DFT (PBEsol) run on TiRhPdAg (Pmmm) (remark: without LO-TO splitting) finished: maximum zone-center phonon frequency (no LO-TO splitting) = 237 cm⁻¹
PET-OMat-S (machine-learned potential) run on Ti5C2N3 (P-6m2) finished: GH = 100.0 GPa, Young's modulus E in the Hill approximation = 262.7 GPa, elastic stiffness c11 = 432.5 GPa, elastic stiffness c12 = 128.6 GPa, elastic stiffness c13 = 83.54 GPa, elastic stiffness c33 = 678.2 GPa [expt.: Ti5C2N3 (alloy, Fm-3m): Young's modulus 459 GPa (298 K, sound velocity); TiC0.40N0.60 (rocksalt (B1), Fm-3m): shear modulus 200 GPa (ceramic, 300 K, surface Brillouin scattering)]
MS0 run on ordered Co2Ge0.5Si0.5 (P4/mmm) (remark: doubtful) finished: average volume per atom = 12.5 Å³/atom
r2SCAN+SOC run on LaFeSi3 (Fmm2) finished: density of states within about 0.4 eV of the Fermi energy = 0.438 states/eV per atom
HSE06 hybrid DFT run on B19 CdAu (Pmma), lattice fixed to that of ZrAu finished: calculated bandgap = 0.00 eV
DFT (PBEsol) run on GaAl3As2Sb2 (Cm) finished: hole eff. mass (directional harmonic avg.) = 0.154 m₀, GH = 33.98 GPa, Young's modulus E in the Hill approximation = 85.93 GPa, polycrystalline Poisson's ratio ν (Hill average) = 0.265, Vickers hardness (empirical model) = 5.131 GPa, longitudinal wave velocity of the polycrystalline aggregate = 4.923 km s⁻¹
HISS run on Ag2Al3 (I4/mmm) finished: calculated bandgap = 0.00 eV
LAK run on CsK2Au3Bi2 (R-3m) finished: formation energy = -0.52 eV per atom